DFT results

ordered Sn0.125Si0.375Ge0.5 [Amm2, No. 38] was studied in PBE, where its lattice constant a equals 4.061 Å, its lattice constant b equals 8.139 Å, its lattice constant c equals 11.51 Å, its density equals 4.310 g/cm³, its mean distance to the nearest neighbour equals 2.451 Å and its shortest distance from Ge to its first shell of neighbours equals 2.401 Å.
Within PBEsol, MgInAlO4 [Imma, No. 74] (-2% strain applied along the [001] axis) is found to have a lattice constant a of 5.967 Å, a lattice constant b of 6.182 Å, a lattice constant c of 8.443 Å, a density of 4.907 g/cm³, a mean distance to the nearest neighbour of 1.971 Å and a shortest distance from Al to its first shell of neighbours of 1.901 Å.
Within r2SCAN, Ru2CoNiSi8 [Cm, No. 8] (-1% strain applied along the [001] axis) is found to have a lattice constant a of 12.51 Å, a lattice constant b of 3.765 Å, a lattice constant c of 6.904 Å, a density of 5.580 g/cm³, a mean distance to the nearest neighbour of 2.300 Å and a shortest distance from Ni to its first shell of neighbours of 2.275 Å.
RbKH4N2 [Pm, No. 6] (-1.5% strain applied along the [100] axis) was studied in LDA, where its lattice constant a equals 4.485 Å, its lattice constant b equals 3.708 Å, its lattice constant c equals 6.109 Å, its density equals 2.584 g/cm³, its mean distance to the nearest neighbour equals 1.462 Å and its shortest distance from K to its first shell of neighbours equals 2.742 Å.
TiWSi4 [Amm2, No. 38] was studied in r2SCAN, where its lattice constant a equals 3.849 Å, its lattice constant b equals 3.372 Å, its lattice constant c equals 12.88 Å, its density equals 6.833 g/cm³, its mean distance to the nearest neighbour equals 2.546 Å and its shortest distance from W to its first shell of neighbours equals 2.581 Å.
Within PBE, AuCu5Sn6 [C2/m, No. 12] (-3% (010) biaxial strain) is found to have a lattice constant a of 12.28 Å, a lattice constant b of 4.359 Å, a lattice constant c of 8.767 Å, a density of 8.687 g/cm³, a mean distance to the nearest neighbour of 2.591 Å and a shortest distance from Cu to its first shell of neighbours of 2.450 Å.
La2FeAlO6 [Fm-3m, No. 225] was studied in PBEsol (remark: doubtful), where its lattice constant a equals 7.539 Å and its mean distance to the nearest neighbour equals 2.034 Å.
As measured, unstrained AlCu (η, C2/m) has a density of 5.31 g/cm³. Within PBEsol, AlCu [P4/mmm] (-0.75% uniaxial strain along [110]) is found to have a lattice constant a of 2.780 Å, a lattice constant c of 3.376 Å, a density of 5.763 g/cm³, a mean distance to the nearest neighbour of 2.586 Å, a shortest distance from Al to its first shell of neighbours of 2.586 Å and a longest distance from Al to its first shell of neighbours of 2.780 Å.
Within PBEsol, VNbO4 [Cmmm, No. 65] (-1.6% (001) biaxial strain) is found to have a lattice constant a of 6.464 Å, a lattice constant b of 6.554 Å, a lattice constant c of 3.003 Å, a density of 5.425 g/cm³, a mean distance to the nearest neighbour of 1.959 Å and a shortest distance from Nb to its first shell of neighbours of 1.971 Å.
Within PBEsol, RhPtO4 [Cmmm] (-1.5% uniaxial strain along [010]) is found to have a lattice constant a of 6.338 Å, a lattice constant b of 6.281 Å, a lattice constant c of 3.145 Å, a density of 9.601 g/cm³, a mean distance to the nearest neighbour of 1.950 Å and a shortest distance from Rh to its first shell of neighbours of 1.933 Å.
TiHfCN [R3m] (+3% uniaxial strain along [0001]) was studied in PBEsol, where its lattice constant a equals 3.106 Å, its lattice constant c equals 15.71 Å, its density equals 9.583 g/cm³, its mean distance to the nearest neighbour equals 2.198 Å, its shortest distance from Hf to its first shell of neighbours equals 2.255 Å and its longest distance from Hf to its first shell of neighbours equals 2.256 Å.
BaCrSb2 [I4/mmm, No. 139] (-0.75% strain applied along the [001] axis) was studied in PBE, where its lattice constant a equals 4.421 Å, its lattice constant c equals 24.88 Å, its density equals 5.913 g/cm³, its mean distance to the nearest neighbour equals 3.044 Å, its shortest distance from Sb to its first shell of neighbours equals 2.746 Å and its longest distance from Sb to its first shell of neighbours equals 3.126 Å.
Within PBEsol, In6P3As2Sb [P-4m2] (-3.6% uniaxial strain along [110]) is found to have a lattice constant a of 4.238 Å, a lattice constant c of 18.39 Å, a density of 5.302 g/cm³, a mean distance to the nearest neighbour of 2.591 Å, a shortest distance from In to its first shell of neighbours of 2.565 Å and a longest distance from In to its first shell of neighbours of 2.759 Å.
When unstrained LiNbO3 (R3c) is measured, the density is 4.65 g/cm³ (single crystal, 298 K). LiNbO3 [C2/m, No. 12] (+1% (001) biaxial strain) was studied in PBE, where its lattice constant a equals 5.142 Å, its lattice constant b equals 9.858 Å, its lattice constant c equals 5.171 Å, its density equals 3.786 g/cm³, its mean distance to the nearest neighbour equals 1.969 Å and its shortest distance from O to its first shell of neighbours equals 1.948 Å.
ordered W0.5Mo0.5Si2 [C2/m, No. 12] (+1% strain applied along the [100] axis) was studied in PBEsol, where its lattice constant a equals 8.542 Å, its lattice constant b equals 3.194 Å, its lattice constant c equals 6.403 Å, its density equals 8.068 g/cm³, its mean distance to the nearest neighbour equals 2.604 Å and its shortest distance from W to its first shell of neighbours equals 2.606 Å.
Within LDA, K4Cl3Br [Pmmm] is found to have a lattice constant a of 3.695 Å, a lattice constant b of 5.232 Å, a lattice constant c of 10.42 Å, a density of 2.824 g/cm³, a mean distance to the nearest neighbour of 3.156 Å and a shortest distance from K to its first shell of neighbours of 3.122 Å.
Within PBEsol, W3MoGeSi7 [Imm2] (-1.2% biaxial strain in the (001) plane) is found to have a lattice constant a of 4.496 Å, a lattice constant b of 8.994 Å, a lattice constant c of 7.904 Å, a density of 9.524 g/cm³, a mean distance to the nearest neighbour of 2.580 Å and a shortest distance from W to its first shell of neighbours of 2.567 Å.
Experiment gives Co4Zr4Si7 (I4/mmm) a = 12.935, c = 5.09 Å (Co4Zr4Ge7 type). Within PBE, Co4Zr4Si7 [I4/mmm, No. 139] is found to have a lattice constant a of 12.94 Å and a lattice constant c of 5.079 Å.
PbHgSeTe [P3m1, No. 156] was studied in LDA, where its lattice constant a equals 4.316 Å, its lattice constant c equals 8.520 Å, its density equals 7.422 g/cm³ and its mean distance to the nearest neighbour equals 2.772 Å.
Experiment gives unstrained Si3N4 (β, P63/m) a density of 3.192 g/cm³ (observed density). willemite-II Si3N4 (-1.5% (111) biaxial strain) was studied in PBE, where its lattice constant a equals 6.440 Å, its density equals 3.489 g/cm³, its mean distance to the nearest neighbour equals 1.738 Å, its shortest distance from N to its first shell of neighbours equals 1.736 Å, its longest distance from N to its first shell of neighbours equals 1.750 Å and its strain normal to the (111) plane equals 0.673 %.
Within r2SCAN, SnGe [P63mc] is found to have a lattice constant a of 4.317 Å, a lattice constant c of 7.119 Å, a density of 5.531 g/cm³ and a mean distance to the nearest neighbour of 2.649 Å.
In the lab, unstrained Na3OCl (antiperovskite, Pm-3m) shows a = 4.496 Å. antiperovskite Na3OCl (-1% (111) biaxial strain) was studied in PBEsol, where its lattice constant a equals 4.464 Å, its density equals 2.249 g/cm³, its mean distance to the nearest neighbour equals 2.413 Å, its shortest distance from O to its first shell of neighbours equals 2.232 Å, its longest distance from O to its first shell of neighbours equals 2.232 Å and its strain normal to the (111) plane equals 0.735 %.
SnGe3Se4 [C2/m] was studied in r2SCAN, where its lattice constant a equals 13.40 Å, its lattice constant b equals 4.035 Å, its lattice constant c equals 7.085 Å, its density equals 5.752 g/cm³, its mean distance to the nearest neighbour equals 2.752 Å and its β of the conventional cell equals 100.4 °.
When MgRh6P4 (P-6m2) is measured, a = 7.029, c = 3.519 Å (X-ray diffraction). Within r2SCAN, MgRh6P4 [P-6m2, No. 187] is found to have a lattice constant a of 7.027 Å, a lattice constant c of 3.533 Å, a density of 8.416 g/cm³, a mean distance to the nearest neighbour of 2.406 Å, a shortest distance from Mg to its first shell of neighbours of 2.874 Å and a longest distance from Mg to its first shell of neighbours of 2.931 Å.
In experiments on unstrained Fe4Ta2O9 (trigonal corundum-derived, P-3c1), a = 5.232, c = 14.238 Å (296 K, powder XRD). Fe4Ta2O9 [P-3c1] (+0.75% biaxial strain in the (0001) plane) was studied in PBE, where its lattice constant a equals 5.251 Å, its lattice constant c equals 14.23 Å, its density equals 7.127 g/cm³, its mean distance to the nearest neighbour equals 2.002 Å, its shortest distance from Ta to its first shell of neighbours equals 1.923 Å and its longest distance from Ta to its first shell of neighbours equals 2.143 Å.
Within PBE+U, Li3EuPt3Ni5 [R3m, No. 160] is found to have a lattice constant a of 5.164 Å and a lattice constant c of 23.93 Å.
Within PBE+D3(BJ), SnWN2Se2 [P4mm, No. 99] is found to have a lattice constant a of 3.784 Å, a lattice constant c of 7.555 Å, a density of 7.499 g/cm³ and a mean distance to the nearest neighbour of 2.263 Å.
Experimentally, unstrained NbN (hexagonal, P63/mmc) has a = 2.968, c = 5.548 Å. Experimentally, unstrained NbN (δ, cubic, B1 (rock-salt), Fm-3m) has a density of 8.47 g/cm³ (calculated from X-ray lattice constants). delta′-NbN (-0.8% (0001) biaxial strain) was studied in PBE, where its lattice constant a equals 2.958 Å, its lattice constant c equals 5.589 Å, its density equals 8.382 g/cm³, its mean distance to the nearest neighbour equals 2.207 Å, its shortest distance from Nb to its first shell of neighbours equals 2.207 Å and its longest distance from Nb to its first shell of neighbours equals 2.207 Å.
MoSeTe [P6_3mc, No. 186] was studied in r2SCAN+rVV10, where its lattice constant a equals 3.426 Å, its lattice constant c equals 13.60 Å, its density equals 7.265 g/cm³ and its mean distance to the nearest neighbour equals 2.602 Å.
Experiment gives unstrained Nb2O5 (phase not stated) a density of 4.548 g/cm³ (293 K). Within r2SCAN, Nb2O5 [Pbam, No. 55] (+0.5% strain applied along the [010] axis) is found to have a lattice constant a of 5.450 Å, a lattice constant c of 3.546 Å, a density of 3.676 g/cm³, a mean distance to the nearest neighbour of 1.847 Å, a shortest distance from Nb to its first shell of neighbours of 1.793 Å and a longest distance from Nb to its first shell of neighbours of 2.096 Å.
Within PBE, Zr6TaNi6B8 [P6/m, No. 175] is found to have a lattice constant a of 9.275 Å and a lattice constant c of 3.353 Å.
Within rVV10, Sn4C9Si3 [P3m1, No. 156] (+0.8% (0001) biaxial strain) is found to have a lattice constant a of 3.015 Å, a lattice constant c of 27.52 Å, a density of 5.115 g/cm³, a mean distance to the nearest neighbour of 1.885 Å, a shortest distance from Si to its first shell of neighbours of 1.851 Å and a longest distance from Si to its first shell of neighbours of 1.955 Å.